Simulation summary

crystal	space group	case	functional	remark	result	expt.
Al₂In₂PSb₃	No. 160	-	PBEsol	-	Θ_D (elastic) 241.9 K	-
Mo3Rh2Pt	P4/mmm	-	SevenNet-0 (machine-learned potential)	-	formation energy -0.31 eV/atom	-
FePdPt₂	No. 123	-1.5% strain applied along the [110] axis	PET-OMat-S (machine-learned potential)	-	lowest zone-centre optic mode frequency (negative when imaginary) 99.01 cm^-1	-
cinnabar-type mercuric telluride	-	(112̄0) biaxial strain, ε = +2%	HSE06	without LO-TO splitting	highest optical phonon frequency at Γ 185 cm^-1	HgTe (zinc blende, F-43m): highest zone-centre phonon = 116 cm⁻¹ (film, 1.5 K, resonant Raman scattering)